Calculated properties

[r²SCAN] LaNiMn2N3 [P6322]: average volume per atom = 14 Å^3/atom
[r²SCAN+rVV10] orthorhombic Cu2Se3 [Pnma]: average volume per atom = 20 Å^3/atom
[r²SCAN+rVV10] monoclinic Ni2Zr(CN2)N2 [P21/c]: average volume per atom = 11 Å^3/atom
[r²SCAN] tetragonal Rb2K2ZrPo4 [P-42c]: average volume per atom = 48 Å^3/atom
[r²SCAN] tetragonal ZrMnAu2 [P4/nmm]: average volume per atom = 18 Å^3/atom
[r²SCAN+rVV10] orthorhombic SrV3NSe4 [Pmmn]: average volume per atom = 20 Å^3/atom
[r²SCAN+U] monoclinic Ni2Ga2O5 [C2]: average volume per atom = 10 Å^3/atom
[r²SCAN] tetragonal Ni2Au [P4/nmm]: average volume per atom = 13 Å^3/atom
[r²SCAN+rVV10] hexagonal silicon(IV) oxide (SiO2) [P63/mmc]: average volume per atom = 9 Å^3/atom; vs measured: SiO2 (P3121): volume = 12.62 Å³/atom (diffraction)
[r²SCAN+rVV10] orthorhombic Cu2Hg2SnSe5 [P21212]: average volume per atom = 25 Å^3/atom
[r²SCAN+rVV10] cubic ordered Hg0.25Cd0.75S [Pm-3m]: average volume per atom = 20 Å^3/atom
[r²SCAN+rVV10] monoclinic Al2HfSe5 [P21/m]: average volume per atom = 26 Å^3/atom
[r²SCAN] monoclinic MgInZrN3 [Pm]: average volume per atom = 13 Å^3/atom
[r²SCAN+U+rVV10] V2WO7 [P-1]: average volume per atom = 11 Å^3/atom
[r²SCAN] cubic Co5Ni3 [Im-3m]: average volume per atom = 11 Å^3/atom
[r²SCAN] monoclinic PbBeF6 [P21/m]: average volume per atom = 14 Å^3/atom
[r²SCAN] monoclinic Zr2TiN4 [C2/m]: average volume per atom = 11 Å^3/atom
[r²SCAN] In4B [P2/m]: average volume per atom = 23 Å^3/atom
[r²SCAN] orthorhombic V3FeNi2Si3 [Amm2]: average volume per atom = 12 Å^3/atom
[r²SCAN] monoclinic La4GdO7 [Cm]: average volume per atom = 17 Å^3/atom
[r²SCAN+rVV10] monoclinic TiO2(CO2) [C2]: average volume per atom = 13 Å^3/atom
[r²SCAN+rVV10] rhombohedral CuBi3 [R-3m]: average volume per atom = 27 Å^3/atom
[r²SCAN] CsZn4Fe5S12 [P1]: average volume per atom = 22 Å^3/atom
[r²SCAN+rVV10] monoclinic AlO(NO3) [P21/c]: average volume per atom = 11 Å^3/atom
[r²SCAN] rhombohedral Co3NiAlSi3 [R3]: average volume per atom = 11 Å^3/atom
[r²SCAN+U] monoclinic LaMnHfO5 [Pc]: average volume per atom = 13 Å^3/atom
[r²SCAN] hexagonal Hf2FeAl3 [P63/mmc]: average volume per atom = 16 Å^3/atom
[r²SCAN] rhombohedral YScO2 [R-3m]: average volume per atom = 12 Å^3/atom
[r²SCAN+rVV10] trigonal MgCoTe3 [P-3]: average volume per atom = 27 Å^3/atom
[r²SCAN+rVV10] monoclinic HgNiSe2 [C2/m]: average volume per atom = 21 Å^3/atom
[r²SCAN+rVV10] monoclinic Zr2WSe7 [P21/m]: average volume per atom = 24 Å^3/atom
[r²SCAN+rVV10] rhombohedral SnSb2Se3S [R3m]: average volume per atom = 26 Å^3/atom